With GGA-PBE, we obtain for W4SSe7 (P3m1) (+2.4% biaxial strain in the (0001) plane) an effective mass of electrons of 0.46 m_0. Calculations on CHf3N3V (I4mm) with MACE-MPA-0 (machine-learned potential) yield a shear modulus (VRH average) of 155.9 GPa, a Hill Young's modulus EH of 390.3 GPa, a C11 of 524.9 GPa, a C12 of 153.9 GPa, a C13 of 137.1 GPa and a C33 of 458.3 GPa. Calculations on Mn3FeP4 (Pm) (+1.5% biaxial strain in the (010) plane, other dimensions held) with GGA-PBE yield an average nearest-neighbor distance ⟨dNN⟩ of 2.278 Å, a shortest bond length from Fe to its first coordination sphere of 2.251 Å and a longest Fe–X distance (X = first-shell neighbor) of 2.395 Å. Calculations on MoS2Se2W (P3m1) (+2% [11-20] uniaxial strain) with GGA-PBEsol yield a calculated VBM–CBM gap of 0.67 eV. Experiment gives MoS2Se2W (alloy, P63/mmc) an optical gap of 1.74 eV (nanostructure, UV-Vis absorbance). With LDA, we obtain for ordered Si0.5Ge0.5 (R-3m) (-1.5% biaxial (11-20) strain at constant perpendicular cell length) an elastic strain energy of 6.455 meV/atom and an average in-plane normal stress (+ tensile, − compressive) of -3.452 GPa. With PET-OMAD-S (machine-learned potential), we obtain for AgCu2Sn (Pmn21) (-0.5% biaxial strain in the (001) plane) a V/N of 15.2 Å3/atom. With PET-MAD-S 1.6 (machine-learned potential), we obtain for PbSn5C6 (P3m1) a lowest q = 0 optical phonon frequency ν_opt (minus sign if imaginary) of 48.83 cm^-1. With GGA-PBE, we obtain for CGe4PbSi4 (Imm2) ((001) in-plane biaxial strain of +2%) a density of states within about 0.2 eV of the Fermi energy of 0.107 states/eV per atom, an elastic strain energy of 6.539 meV/atom and an average in-plane normal stress (+ tensile, − compressive) of 2.484 GPa. Calculations on BiO3Ru (R3m) (at the lattice parameters of BiAlO3) with LDA+U (remark: doubtful) yield a largest atomic spin magnetic moment of 0.000 μ_B. With GGA-PBEsol, we obtain for ordered Ta0.25Nb0.75Se2 (P2/m) ((100) in-plane biaxial strain of +0.5%) a calculated VBM–CBM gap of 0.00 eV. Calculations on BN (F-43m) ((001) in-plane biaxial strain of +1%) with CHGNet 0.3.0 (machine-learned potential) (remark: without LO-TO splitting) yield a top zone-centre optical mode of 827 cm^-1. Experiment gives unstrained BN (F-43m) a highest zone-centre phonon of 1054 cm⁻¹. Calculations on NiP4Si3 (I-42m) with GW (G0W0@PBEsol) yield a calculated VBM–CBM gap of 0.49 eV.